First-principles data

Within r2SCAN, BaAu₂Si₂ [I4/mmm, no. 139] is found to have a density of states at the Fermi level of 0.36 per eV per atom.
Cu₂AgSn₄ [R3̄m, no. 166] was studied in r2SCAN, where its shortest Cu–Ag distance equals 2.68 Å and its shortest Cu–Sn distance equals 2.68 Å.
ScGe₃ [Cmcm, no. 63] was studied in r2SCAN, where its elastic stiffness C11 equals 157 GPa, its elastic stiffness C12 equals 42.2 GPa, its elastic stiffness C13 equals 58.1 GPa, its elastic stiffness C22 equals 152 GPa, its elastic stiffness C23 equals 50.0 GPa and its elastic stiffness C33 equals 170 GPa.
Ca₆VO₈ [I4/mmm, no. 139] was studied in HSE06, where its calculated Eg (direct) equals 2.80 eV.
Within r2SCAN, TaNbNiRh [P4mm, no. 99] is found to have a volume of 15.2 Å3/atom.
Within r2SCAN+rVV10, Rb₄La₃PuSe₈ [R3̄m, no. 166] is found to have a me* of 12.00 mₑ.
Within r2SCAN, Rh2Pt4Cu3 [C2/m] is found to have a Rh 4d contribution to N(EF) in states per eV per Rh atom of 1.86, a Pt 5d contribution to N(EF) in states per eV per Pt atom of 0.97 and a Cu 3d contribution to N(EF) in states per eV per Cu atom of 0.45.
Within r2SCAN, Hf₅Ru₄Pd [P4/mmm, no. 123] is found to have a calculated band gap including spin-orbit coupling of 0.00 eV.
Within r2SCAN, Sc₂CoNi [Amm2, no. 38] is found to have a maximum ρλ over the transport axes of 40.1 ×10⁻¹⁶ Ω m².
Within r2SCAN, V₂MoAu [P4/mmm, no. 123] is found to have a d ln μ/d ln V of the magnetic moment μ of 2.76 and an inverse volume compressibility of 186 GPa.
Li2VSiO5 [P4/nmm] was studied in r2SCAN+U, where its Néel temperature equals 1.9 K, its magnetic transition temperature (MFA) equals 3.1 K, its asymptotic Curie temperature equals -2.4 K, its magnon band width equals 1.7 meV and its speed of the fastest magnons equals 1.2 km s⁻¹. Experiment gives Li2VSiO5 (P4/nmm) a Néel temperature of 2.8 K (roughly, by heat capacity, on a polycrystal) and a Curie-Weiss temperature of -8.2 K (give or take 1, from the magnetic susceptibility).
Ba3Pu4O12 [Im-3] was studied in r2SCAN, where its energy above the ground-state hull equals 56 meV per atom, its E_coh equals 6.03 eV per atom, its mass per unit volume equals 8.07 g/cm3 and its formation energy with SOC equals -3.290 eV per atom.
Within r2SCAN, K₂Al(CO₃)(PO₄) [P2₁/m, no. 11] is found to have an electron effective mass perpendicular to the bc plane of 0.55 mₑ, an effective mass of electrons along the crystallographic c axis of 0.59 mₑ and an electron effective mass along the b axis of 0.62 mₑ.
vacancy-ordered double perovskite rubidium hexabromotellurate was studied in r2SCAN+rVV10, where its density-of-states mass of conduction electrons equals 0.99 mₑ, its electron effective density of states (Nc) at 300 K equals 2.5e+19 per cm³, its E_CB2 − E_CB1 equals 1.18 eV, its effective hole mass equals 1.6 mₑ, its valence band DOS mass equals 7.2 mₑ and its Nv at 300 K equals 4.9e+20 per cm³.
Within r2SCAN, Ca2Rh3CuGe4 [P-4m2] is found to have a bulk modulus K of 115 GPa.
Cs2CoNbS4 [P-1] was studied in r2SCAN+rVV10 shifted to the HSE06 gap, where its long-wavelength index of refraction equals 2.12, its ε∞ equals 4.51, its refractive index at a wavelength of 589 nm equals 2.24, its long-wavelength birefringence equals 0.321, its birefringence at a wavelength of 589 nm equals 0.419 and its lowest photon energy with direct absorption coefficient α_dir ≥ 1 μm⁻¹ equals 2.53 eV.